Q: What does DFT (r2SCAN) give for CoRu₆Cu₅ (space group #71)?
A: The V/N is 12.6 A^3/atom.

Task: estimate the DFT (r2SCAN) result for Pd₈SeS (space group #81) (-0.8% uniaxial strain parallel to [100]).
Answer: unit cell dimension c 5.686 Å, density 10.40 g cm⁻³, mean nearest-neighbor separation 2.405 Å, minimum distance from Se to its nearest neighbors 2.447 Å, largest Se–ligand distance in the first coordination shell 2.549 Å and average transverse strain 0.308 %

Q: What does mTASK give for C₂₆H₂₆S₂ (space group #2) (at 3 GPa) (remark: doubtful)?
A: The CBM effective mass is 2.98 mₑ.

Q: What does r2SCAN+rVV10 give for SnSi₃O₆ (space group #146) (R3 chemical order, 54% hetero-pairs)?
A: The calculated electronic band gap is 1.13 eV.

Q: What does DFT (r2SCAN) give for TaCo₃Al₂ (space group #123) (remark: doubtful: two programs disagree under PBEsol)?
A: The optical constant k at λ = 589 nm is 2.859.

Q: What does DFT (PBEsol) give for Y₃Sc₂Ga₂N₇ (space group #139) (remark: doubtful: the gap is so narrow that the bands may be crossed or inverted)?
A: The calculated electronic band gap is 0.09 eV.

Q: What does PET-OMat-S (machine-learned potential) give for ZrHf₂N (space group #129)?
A: The C44 is 84.53 GPa, the VRH Poisson's ratio is 0.271, the polycrystalline longitudinal elastic wave velocity v_l is 4.453 km/s, the isotropic aggregate V_S is 2.497 km/s and the θ_D from elastic constants is 319.1 K.

Task: estimate the DFT (r2SCAN) result for CaB₂Se₄ (space group #66).
Answer: density 4.236 g cm⁻³, mean nearest-neighbor separation 2.214 Å, a-axis lattice constant 5.517 Å, unit-cell parameter b 10.34 Å, unit cell dimension c 10.38 Å and average distance from the Se site to its 2 nearest neighbors 2.073 Å

Task: estimate the GW (G₀W₀@HSE06) result for C₃H₁₂AlN (space group #160).
Answer: calculated direct gap E_g,dir 9.243 eV

Task: estimate the DFT (r2SCAN) result for BaLaFeSnO6 (space group Pc) (spins ferromagnetic).
Answer: magnetic moment per atom 0.50 μB/atom

Q: What does r2SCAN+D3(BJ) give for Ta₃ReS₆Se₂ (space group #44) (remark: doubtful: it includes the strain energy of another functional's geometry)?
A: The E_f is -1.04 eV atom⁻¹.

Q: What does hybrid DFT (HSE06) give for Pb₂Cd₂SSe₃ (space group #8)?
A: The V/N is 25.3 A^3/atom.

Task: estimate the DFT (r2SCAN) result for tetragonal BIT.
Answer: V/N 12.6 A^3/atom
Experiment gives Bi4Ti3O12 (Fmmm) a volume of 12.97 Å³/atom (diffraction).

Task: estimate the ADP (force field) result for TaCu₂ (space group #227) (-0.8% equibiaxial strain in (110)).
Answer: energy relative to the unstrained structure 0.719 meV atom⁻¹ and average in-plane stress (tensile positive) -1.089 GPa

Task: estimate the DFT (r2SCAN) result for CaAuGa (space group #62).
Answer: a-axis lattice constant 7.312 Å, unit-cell parameter b 4.544 Å, unit cell dimension c 7.673 Å, density 7.992 g cm⁻³ and mean nearest-neighbor separation 2.786 Å
Experimentally, it has a = 7.282, b = 4.542, c = 7.733 Å (X-ray diffraction, on the paper's own axes).

Q: What does HISS give for Co3As (space group Pm-3n)?
A: The D(E) averaged from about 0.2 eV below to about 0.2 eV above E_F is 0.178 states/eV per atom, the spin polarization ratio near the Fermi energy is -76.05 % and the highest spin magnetic moment among all atomic sites is 2.086 μ_B.

Task: estimate the HSE06+BSE result for Al3AuO6 (space group P-1) (at 2 GPa).
Answer: binding energy E_bind of the lowest momentum-direct exciton 1.663 eV and lowest dipole-allowed exciton energy 2.902 eV

Task: estimate the EAM (force field) result for FeCo₃Ni₁₂ (space group #123).
Answer: lowest zone-center optical phonon frequency (negative if imaginary) 84.06 cm⁻¹

Q: What does DFT (r2SCAN) give for Ba₅Bi₄ (space group #64) (at 0.5 GPa)?
A: The calculated electronic band gap is 0.24 eV.

Q: What does LAK give for BaSrYVO6 (space group I-4) (remark: doubtful)?
A: The hole eff. mass (directional harmonic avg.) is 2.061 mₑ.

Q: What does hybrid DFT (HSE06) give for Cs₅AuO₂Te (space group #123) (-0.75% uniaxial strain parallel to [001])?
A: The V/N is 39.3 A^3/atom.

Task: estimate the hybrid DFT (HSE06) result for Th₄N₂Bi₂SO (space group #21) (+0.5% equibiaxial strain in (100)).
Answer: calculated direct gap E_g,dir 0.640 eV, energy relative to the unstrained structure 0.557 meV atom⁻¹ and average in-plane stress (tensile positive) 0.846 GPa

Q: What does DFT (PBEsol) give for Ga₃AlSb₄ (space group #38)?
A: The V/N is 28.8 A^3/atom.

Q: What does DFT (LDA) give for CaWF₆ (space group #225)?
A: The E_f is -3.14 eV atom⁻¹.